DFT (LDA) run on rock-salt CaSe (Fm-3m), (110) surface, 8.3 Å film finished: conduction band minimum below the vacuum level = 2.67 eV [experiment: CaSe (Fm-3m): electron affinity = 2.32 eV (temperature dependence of conductivity and thermionic emission)]
HSE06@PBE run on stibnite antimony trisulfide, isolated sheet, 3-layer finished: conduction band minimum below the vacuum level = 3.92 eV
DFT (LDA) run on (11-20) Mg3O4Zn surface (R-3m), t_film = 6.0 Å finished: conduction band minimum below the vacuum level = 3.78 eV
DFT-PBEsol run on Ga3P2As (Imm2), (010) surface, 17.5 Å film finished: conduction band minimum below the vacuum level = 4.30 eV